cubic Ba2LaNbO6 (space group Fm-3m, No. 225) by PBE → softest optical mode frequency at q = 0 (negative if unstable) -136.8 cm-1, direction-averaged optical dielectric constant 4.785, mean long-wavelength refractive index 2.188, optical anisotropy Δn (n_e − n_o) 0.000
BaPb2Sn3O9 (space group P4/mmm), +1.5% uniaxial strain along [110] by PBEsol → effective mass of electrons 0.22 m0
perovskite KMgF3 (space group Pm-3m), +2% biaxial strain in the (001) plane by GW (G0W0@LDA) → computed energy band gap 11.43 eV
SmYAu2Bi4 (space group P4mm) by MACE-MPA-0 (machine-learned potential) → cell volume per atom 27.1 Å³ per atom
Hf3Si3N8 (space group R3) by PBEsol → effective mass of electrons 0.96 m0
WAl (space group Imma) by r²SCAN → computed energy band gap 0.00 eV
SnGeBi4Te8, 2D sheet by rSCAN (remark: doubtful) → conduction band minimum below the vacuum level 5.05 eV
orthorhombic FeP2 (space group Pnnm, No. 58), on the lattice of FeAs2 by r²SCAN → effective mass of electrons 1.26 m0
rock-salt CdTe, on the lattice of HgTe by LDA → transverse sound velocity v_t of the polycrystalline aggregate 1.877 km/s, Debye temperature (elastic) 210.2 K [experiment: unstrained CdTe (F-43m): Debye temperature 160 K (calorimetric, limit T to 0 K); unstrained CdTe (zincblende, F-43m): transverse speed of sound 1.7 km/s (300 K)]
rock-salt HfC, +1% biaxial strain in the (110) plane, other dimensions held by PET-MAD-S 1.6 (machine-learned potential) → total energy per atom referenced to zero strain 4.168 meV atom⁻¹, average of the two in-plane principal stresses (tension taken as positive) 5.261 GPa
rhombohedral Ag2Cu2Al (space group R3m, No. 160), +2.4% uniaxial strain along [0001] by PBE → total energy per atom referenced to zero strain 3.094 meV atom⁻¹, stress along the uniaxial loading direction (positive for tension) 2.730 GPa
orthorhombic Fe2CoPt3Ni2 (space group Pmmm, No. 47) by EAM (force field) → cell volume per atom 12.2 Å³ per atom
tetragonal SnSi2 (space group I-4m2, No. 119), -0.75% biaxial strain in the (001) plane by PBEsol → computed smallest direct gap 0.246 eV
GaAlO3 (space group R3c) by PW91 → cell volume per atom 9.4 Å³ per atom
orthorhombic Ge3HfO8 (space group Immm, No. 71), +1.5% uniaxial strain along [010] by PBE → effective mass of electrons 0.23 m0
Pd3NiSi8 (space group Cmmm) by SevenNet-l3i5 (machine-learned potential) → Voigt–Reuss–Hill shear modulus 7.20 GPa, VRH-averaged elastic modulus E 21.18 GPa
ScAlN2 (space group Cm), -1% biaxial strain in the (010) plane by r²SCAN → maximum first-shell Al–neighbour separation r_max 1.957 Å
orthorhombic GeSiO4 (space group Cmmm, No. 65), -1% uniaxial strain along [001] by PBEsol → total energy per atom referenced to zero strain 1.441 meV atom⁻¹, stress along the uniaxial loading direction (positive for tension) -5.181 GPa
monoclinic Tl2Ge2Br3I3 (space group Cm, No. 8) by PBE+D3(BJ) → hole effective mass (harmonic mean over directions) 0.074 m0
InF3 (space group Pm-3m), on the lattice of ScF3 by vdW-DF2 (remark: without LO-TO splitting) → highest-frequency Γ mode without LO–TO splitting 657 cm-1
hexagonal LaCl3, -2.4% biaxial strain in the (0001) plane by GW (G0W0@PBE) → computed smallest direct gap 7.326 eV [experiment: unstrained LaCl3 (P63/m): band gap 7.0 eV]
trigonal Ag2BaMgP2O8 (space group P-3m1, No. 164) by PBEsol → computed smallest direct gap 2.941 eV
monoclinic Hf3ZrC2N2 (space group Pm, No. 6), +1% uniaxial strain along [001] by PBEsol → a 5.585 Å, length of lattice vector b 3.225 Å, unit cell dimension c 5.651 Å, mass per unit volume 11.76 g cm⁻³, nearest-neighbor distance averaged over all atoms 2.276 Å, shortest N nearest-neighbour distance 2.271 Å
PTeAsSe2, 2D sheet, +1.5% uniaxial strain in its plane, at right angles to a shortest lattice vector by PBE (remark: doubtful: the k-points may have missed a band edge, or a crossing of bands) → ionization potential (IP) 4.66 eV